Calculated properties

Tl3PS4 in Pnma, #62 by GGA-PBEsol -> V/N 26.0 Å^3/atom [expt.: volume 26.53 Å³/atom (diffraction)]
KTiO(AsO4) in Pna2_1, #33 by r²SCAN -> V/N 14.6 Å^3/atom [expt.: volume 14.57 Å³/atom (diffraction)]
Hg7InS6Cl5 in P-1 by r²SCANh -> V/N 26.1 Å^3/atom [expt.: volume 25.02 Å³/atom (293 K, diffraction)]
beta-GaS by RPBE (remark: it relaxed far from the starting structure) -> V/N 28.1 Å^3/atom [expt.: volume 21.57 Å³/atom (diffraction)]
LiEuPSe4 in Ama2 by AM05 -> V/N 24.8 Å^3/atom
Co2MnSn in Fm-3m, #225 by optB86b-vdW -> V/N 13.1 Å^3/atom [expt.: volume 13.57 Å³/atom (diffraction)]
MnBr2 in P-3m1, #164 by r²SCAN -> V/N 28.1 Å^3/atom
beta-PbO2 in P4_2/mnm, #136 by HSEsol -> V/N 13.5 Å^3/atom [expt.: volume 13.88 Å³/atom (diffraction)]
LaOs2 in P63/mmc by HSE06 -> V/N 18.9 Å^3/atom [expt.: LaOs2 (Fd-3m): volume 19.29 Å³/atom (diffraction)]
Ca2CuO3 in Immm, #71 by RPBE -> V/N 13.3 Å^3/atom [expt.: volume 12.56 Å³/atom (diffraction)]
B2 RuGa in Pm-3m, #221 by r²SCAN -> V/N 13.5 Å^3/atom [expt.: volume 13.64 Å³/atom (diffraction)]
CsCl-type LuIr by GGA-PBE -> V/N 19.0 Å^3/atom [expt.: volume 18.46 Å³/atom (diffraction)]
C15 HfV2 in Fd-3m by LAK -> V/N 17.8 Å^3/atom [expt.: volume 16.97 Å³/atom (diffraction)]
C14 Laves phase TiCr2 by PBE0 -> V/N 13.7 Å^3/atom [expt.: volume 14.05 Å³/atom (diffraction)]
Zr5Ge3 in P6_3/mcm, #193 by GGA-PBEsol -> V/N 19.3 Å^3/atom
pyrite-type PtAs2 by HSE06+D3 -> V/N 17.2 Å^3/atom [expt.: volume 17.70 Å³/atom (diffraction)]
tetragonal scheelite BiVO4 in I41/a by GGA-PBE -> V/N 13.1 Å^3/atom [expt.: BiVO4 (Pbcn): volume 13.51 Å³/atom (diffraction)]
BaMn2P2 in I4/mmm by AM05 -> V/N 17.7 Å^3/atom [expt.: volume 21.29 Å³/atom (diffraction)]
BaFe2Se3 in Pnma by rev-vdW-DF2 -> V/N 23.4 Å^3/atom [expt.: volume 24.50 Å³/atom (5 K, diffraction)]
SrHI3O9 in P2_1/c, #14 by GGA-PBE -> V/N 16.1 Å^3/atom
MnB4 in P21/c by optB88-vdW -> V/N 7.3 Å^3/atom [expt.: MnB4 (C2/m): volume 7.33 Å³/atom (diffraction)]
BaH2 in Pnma by vdW-DF3-opt2 -> V/N 18.0 Å^3/atom [expt.: volume 18.54 Å³/atom (diffraction)]
α-BeSO4 by r²SCANh -> V/N 11.6 Å^3/atom [expt.: volume 11.59 Å³/atom (diffraction)]
spessartine garnet Mn3Al2Si3O12 by revTPSS -> V/N 9.9 Å^3/atom [expt.: volume 9.83 Å³/atom (293 K, diffraction)]
bcc Li by HSE06+D3 -> V/N 18.3 Å^3/atom [expt.: volume 21.63 Å³/atom (293 K, diffraction)]
RbSb in P2_12_12_1, #19 by r²SCAN+D4 -> V/N 42.6 Å^3/atom [expt.: volume 42.17 Å³/atom (diffraction)]
Zr2Ag in I4/mmm, #139 by r²SCAN0 -> V/N 21.3 Å^3/atom [expt.: volume 21.08 Å³/atom (diffraction)]
HoNiSb in F-43m, #216 by PBE+D3 -> V/N 20.4 Å^3/atom [expt.: volume 20.46 Å³/atom (diffraction)]
TlPbI3 in Cmcm, #63 by vdW-DF-cx -> V/N 40.0 Å^3/atom [expt.: volume 40.81 Å³/atom (diffraction)]
orthorhombic CuFe2S3 by PBE0 -> V/N 19.3 Å^3/atom [expt.: volume 18.68 Å³/atom (diffraction)]
seligmannite PbCuAsS3 by LAK -> V/N 25.0 Å^3/atom [expt.: volume 22.49 Å³/atom (diffraction)]
rock-salt RbI in Fm-3m by HSE06 -> V/N 51.8 Å^3/atom [expt.: volume 49.21 Å³/atom (diffraction)]